How well do first-principles methods describe BaMo(PO4)2 (C2/m)?

Curie-Weiss temperature: experiment: -111 K (give or take 11, from the magnetic susceptibility, on a polycrystal) | calculated: r2SCAN+U -28 K; r2SCAN linear response -11 K
Volume: experiment: 14.06 Å³/atom (diffraction) | calculated: PET-OMat-S (machine-learned potential) 14.92 Å³/atom; HSE06 hybrid DFT 14.34 Å³/atom; MACE-MPA-0 (machine-learned potential) 14.99 Å³/atom; r2SCAN meta-GGA 14.2 Å³/atom; r2SCAN+rVV10 13.89 Å³/atom; GGA-PBEsol 14.16 Å³/atom; SevenNet-l3i5 (machine-learned potential) 14.94 Å³/atom; r2SCAN+U 14.17 Å³/atom; PW91 14.51 Å³/atom